First-principles data

monoclinic NbW$_2$Mo$_4$ [C2/m, No. 12], at 12 gigapascals; CHGNet 0.3.0 (machine-learned potential); volume 15.6 Å³ per atom
orthorhombic RbVSiO$_4$ [Pna2$_1$, No. 33]; PBE+U; volume 17.4 Å³ per atom
orthorhombic Ti$_2$ZnGa$_3$ [Cmmm, No. 65], -1% [100] uniaxial strain; HSE06; volume 15.2 Å³ per atom
trigonal SrYZn$_2$Ga$_2$ [P$\bar{3}$m1, No. 164]; SevenNet-l3i5 (machine-learned potential); volume 22.8 Å³ per atom
tetragonal ZrS [P4/nmm, No. 129], -2% [100] uniaxial strain; MACE-MPA-0 (machine-learned potential); volume 18.0 Å³ per atom [experiment: unstrained ZrS (P4/nmm): volume = 19.88 Å³/atom (diffraction)]
Ni2O3 [R-3m], at 4.5 GPa; r2SCAN+rVV10; volume 9.3 Å³ per atom
B6As5Sb [Pm], -2% biaxial strain in the (100) plane; r2SCAN; volume 13.9 Å³ per atom
MgCd5Se6 [P-62m]; PBEsol; volume 26.3 Å³ per atom
monoclinic C$_6$H$_8$N$_2$O$_2$ [P2$_1$/c, No. 14], at 1.5 gigapascals; r2SCAN+D3(BJ)-ATM; volume 7.8 Å³ per atom [experiment: C6H8N2O2 (P21/c) at ambient pressure: volume = 9.31 Å³/atom (293 K, diffraction)]
trigonal SiSn [P$\bar{3}$m1, No. 164]; HSE06; volume 27.0 Å³ per atom
orthorhombic Cl [Cmce, No. 64], at 3 gigapascals; HSE06+D3; volume 23.7 Å³ per atom [experiment: Cl (Cmce) at ambient pressure: volume = 28.86 Å³/atom (113 K, diffraction)]
TiAlO3 [R-3], +0.5% biaxial strain in the (0001) plane; MACE-MPA-0 (machine-learned potential); volume 9.7 Å³ per atom
triclinic C$_6$H$_6$AlIO$_2$ [P$\bar{1}$, No. 2]; HSE06+D3; volume 12.5 Å³ per atom
Al6C3N2 [R-3m], at 3 GPa; SCAN+rVV10; volume 10.9 Å³ per atom [experiment: Al6C3N2 (R-3m) at ambient pressure: volume = 11.08 Å³/atom (diffraction)]
LiAgC2N2 [R-3m]; PBEsol; volume 13.8 Å³ per atom
cubic NaBa$_2$O$_6$At [Fm$\bar{3}$m, No. 225], -1.2% [001] uniaxial strain; PET-MAD-S 1.6 (machine-learned potential); volume 15.2 Å³ per atom
monoclinic Sn$_6$H$_{18}$F$_2$N$_2$Pd [C2/m, No. 12]; r2SCAN+rVV10+SOC; volume 15.2 Å³ per atom
triclinic TeSe [P1, No. 1]; rev-vdW-DF2 (remark: doubtful: it relaxed to a cell whose proportions differ from the given one's by over 8%); volume 29.0 Å³ per atom
orthorhombic Sr$_2$Si; PBEsol; volume 32.1 Å³ per atom [experiment: volume = 33.35 Å³/atom (diffraction)]
tetragonal Ca$_2$Cu$_5$Al$_2$ [P4/mmm, No. 123]; PBEsol; volume 17.0 Å³ per atom
HgInN3O6 [R3]; HSE06; volume 15.3 Å³ per atom
orthorhombic BiNbO$_4$ [Cmc2$_1$, No. 36], -1% [100] uniaxial strain; PBEsol; volume 13.7 Å³ per atom [experiment: unstrained BiNbO4 (P-1): volume = 13.55 Å³/atom (diffraction)]
tetragonal ZnAl$_2$GeN$_4$ [I$\bar{4}$2m, No. 121]; LDA; volume 10.6 Å³ per atom
orthorhombic Ca$_4$N$_2$Se [Cmcm, No. 63], at 5 gigapascals; r2SCAN; volume 18.6 Å³ per atom